Simulation summary

NaLiClBr (space group R3m), at a pressure of 0.5 GPa
functional: DFT-PBE
unit-cell parameter a: 3.924 Å
cell length c: 19.44 Å
volumetric mass density: 2.792 g/cm3
mean nearest-neighbour distance: 2.725 Å
shortest Na–neighbor distance in the first coordination shell: 2.801 Å
distance from sodium to the furthest atom in its first coordination sphere: 2.936 Å

NiCo2As2Cl2 (space group Cm)
functional: DFT-PBEsol
unit-cell parameter a: 11.41 Å
lattice parameter b: 6.622 Å
cell length c: 6.972 Å
volumetric mass density: 6.020 g/cm3
mean nearest-neighbour distance: 2.208 Å
β angle of the conventional unit cell: 123.7 degrees

LaLuAl2O6 (space group I-42m), [110] axis strained uniaxially by -1%
functional: DFT-PBE
unit-cell parameter a: 5.285 Å
cell length c: 7.601 Å
volumetric mass density: 7.255 g/cm3
mean nearest-neighbour distance: 2.005 Å
shortest La–neighbor distance in the first coordination shell: 2.492 Å
distance from lanthanum to the furthest atom in its first coordination sphere: 2.907 Å

Ba2CaTi3O9 (space group Amm2)
functional: DFT-PBE
unit-cell parameter a: 3.938 Å
lattice parameter b: 5.702 Å
cell length c: 17.27 Å
volumetric mass density: 5.156 g/cm3
mean nearest-neighbour distance: 2.039 Å
shortest O–neighbor distance in the first coordination shell: 1.833 Å

LaTeVO6 (space group Cc)
functional: PBE+U
unit-cell parameter a: 5.265 Å
lattice parameter b: 9.206 Å
cell length c: 10.40 Å
β angle of the conventional unit cell: 90.40 degrees

YSc6InN8 (space group C2/m), at a pressure of 12 GPa
functional: DFT-PBE
unit-cell parameter a: 10.09 Å
lattice parameter b: 4.521 Å
cell length c: 8.994 Å
volumetric mass density: 5.292 g/cm3
mean nearest-neighbour distance: 2.213 Å

Fe2Co3Ni3 (space group Pmmm), -2.4% uniaxial strain along [100]
functional: DFT-PBE
unit-cell parameter a: 3.442 Å
lattice parameter b: 3.594 Å
cell length c: 7.125 Å
volumetric mass density: 8.752 g/cm3
mean nearest-neighbour distance: 2.473 Å
shortest Fe–neighbor distance in the first coordination shell: 2.472 Å

Co3Pd (space group Imm2), -2.4% (010) biaxial strain
functional: DFT-PBEsol
unit-cell parameter a: 2.503 Å
lattice parameter b: 8.320 Å
cell length c: 4.294 Å
volumetric mass density: 10.52 g/cm3
mean nearest-neighbour distance: 2.469 Å
shortest Pd–neighbor distance in the first coordination shell: 2.467 Å

In2PAs (space group P-4m2), +2.25% (001) biaxial strain
functional: DFT-PBEsol
unit-cell parameter a: 4.318 Å
cell length c: 5.818 Å
volumetric mass density: 5.135 g/cm3
mean nearest-neighbour distance: 2.590 Å
shortest P–neighbor distance in the first coordination shell: 2.576 Å
distance from phosphorus to the furthest atom in its first coordination sphere: 2.576 Å

Pd3Nb2Se8 (space group Pbam), at a pressure of 3 GPa
functional: DFT-PBEsol
unit-cell parameter a: 10.21 Å
lattice parameter b: 14.78 Å
cell length c: 3.499 Å
volumetric mass density: 7.146 g/cm3
mean nearest-neighbour distance: 2.458 Å
shortest Pd–neighbor distance in the first coordination shell: 2.395 Å

Ni2GeSi (space group P21/m), at 4 GPa
functional: DFT-PBE
unit-cell parameter a: 5.256 Å
lattice parameter b: 3.378 Å
cell length c: 5.702 Å
volumetric mass density: 7.154 g/cm3
mean nearest-neighbour distance: 2.302 Å
shortest Ni–neighbor distance in the first coordination shell: 2.275 Å

Mn3RuSi4 (space group R3), at a pressure of 4 GPa
functional: DFT-PBE
unit-cell parameter a: 6.447 Å
cell length c: 7.896 Å
volumetric mass density: 6.630 g/cm3
mean nearest-neighbour distance: 2.307 Å
mean Si-site bond distance (CN = 13): 2.619 Å

La2RuAlO6 (space group I4/m), -0.5% biaxial strain in the (001) plane
functional: DFT-PBEsol
unit-cell parameter a: 5.390 Å
cell length c: 7.846 Å
volumetric mass density: 7.311 g/cm3
mean nearest-neighbour distance: 2.015 Å
shortest Al–neighbor distance in the first coordination shell: 1.875 Å
distance from aluminum to the furthest atom in its first coordination sphere: 1.901 Å

LiBO2 (space group P21/c)
functional: DFT-PBEsol
unit-cell parameter a: 5.847 Å
lattice parameter b: 4.368 Å
cell length c: 6.405 Å
volumetric mass density: 2.232 g/cm3
mean nearest-neighbour distance: 1.499 Å
β angle of the conventional unit cell: 115.2 degrees
measured: a = 5.853, b = 4.346 Å (monoclinic, infinite BO2 chains, single crystal, P2_1/c setting, single-crystal XRD, on the paper's own axes), density 2.18 g/cm³

21R-SiC (space group R3m), +0.8% (0001) biaxial strain
functional: DFT-PBEsol
unit-cell parameter a: 3.105 Å
cell length c: 52.81 Å
volumetric mass density: 3.170 g/cm3
mean nearest-neighbour distance: 1.892 Å
shortest C–neighbor distance in the first coordination shell: 1.891 Å
distance from carbon to the furthest atom in its first coordination sphere: 1.899 Å
measured: unstrained SiC (21R (ccchcch stacking), R3m): a = 3.073, c = 52.78 Å (hexagonal axes); unstrained SiC (moissanite, hexagonal, Z = 6, P63mc): density 3.218 g/cm³

Ruddlesden-Popper Sr3Mo2O7 (space group I4/mmm), +2% biaxial strain in the (001) plane
functional: DFT-PBE
unit-cell parameter a: 4.076 Å
cell length c: 20.35 Å
volumetric mass density: 5.567 g/cm3
mean nearest-neighbour distance: 2.149 Å
shortest Sr–neighbor distance in the first coordination shell: 2.433 Å
distance from strontium to the furthest atom in its first coordination sphere: 2.892 Å
measured: unstrained Sr3Mo2O7 (I4/mmm): a = 3.967, c = 20.588 Å (powder, X-ray diffraction)

MoB4 (space group Immm), +1% (001) biaxial strain
functional: DFT-PBEsol
unit-cell parameter a: 2.972 Å
lattice parameter b: 5.002 Å
cell length c: 5.748 Å
volumetric mass density: 5.410 g/cm3
mean nearest-neighbour distance: 1.860 Å
shortest B–neighbor distance in the first coordination shell: 1.775 Å
measured: unstrained MoB4 (hexagonal): density 6.18 g/cm³ (theoretical density from lattice)

SiGe (space group Cc)
functional: DFT-PBEsol
unit-cell parameter a: 7.861 Å
lattice parameter b: 15.71 Å
cell length c: 6.804 Å
volumetric mass density: 3.899 g/cm3
mean nearest-neighbour distance: 2.385 Å
β angle of the conventional unit cell: 125.3 degrees

OsSbS (space group P21/c)
functional: DFT-PBEsol
unit-cell parameter a: 6.212 Å
lattice parameter b: 6.133 Å
cell length c: 6.220 Å
volumetric mass density: 10.38 g/cm3
mean nearest-neighbour distance: 2.420 Å
β angle of the conventional unit cell: 111.6 degrees
measured: density 10.35 g/cm³ (arsenopyrite type, 298 K, X-ray density)

Sn2NbTiO6 (space group I4mm), +3% (001) biaxial strain
functional: DFT-PBEsol
unit-cell parameter a: 5.759 Å
cell length c: 7.860 Å
volumetric mass density: 6.042 g/cm3
mean nearest-neighbour distance: 2.056 Å
shortest O–neighbor distance in the first coordination shell: 1.863 Å
distance from oxygen to the furthest atom in its first coordination sphere: 2.049 Å

WMoSTe3 (space group P-3m1)
functional: rev-vdW-DF2
unit-cell parameter a: 3.441 Å
cell length c: 27.36 Å
volumetric mass density: 8.223 g/cm3
mean nearest-neighbour distance: 2.636 Å

Pb3STe2 (space group I4/mmm), [001] axis strained uniaxially by +1.2%
functional: DFT-PBEsol
unit-cell parameter a: 4.447 Å
cell length c: 18.98 Å
volumetric mass density: 8.039 g/cm3
mean nearest-neighbour distance: 3.049 Å
shortest Te–neighbor distance in the first coordination shell: 3.156 Å
distance from tellurium to the furthest atom in its first coordination sphere: 3.330 Å

InCu3O2 (space group R-3m), +3.6% (0001) biaxial strain
functional: DFT-PBEsol
unit-cell parameter a: 5.941 Å
cell length c: 9.263 Å
volumetric mass density: 5.938 g/cm3
mean nearest-neighbour distance: 1.932 Å
shortest In–neighbor distance in the first coordination shell: 2.461 Å
distance from indium to the furthest atom in its first coordination sphere: 2.461 Å

Mg2Zn5O7 (space group Cm)
functional: DFT-PBEsol
unit-cell parameter a: 13.96 Å
lattice parameter b: 3.238 Å
cell length c: 7.891 Å
volumetric mass density: 4.882 g/cm3
mean nearest-neighbour distance: 1.970 Å
β angle of the conventional unit cell: 111.6 degrees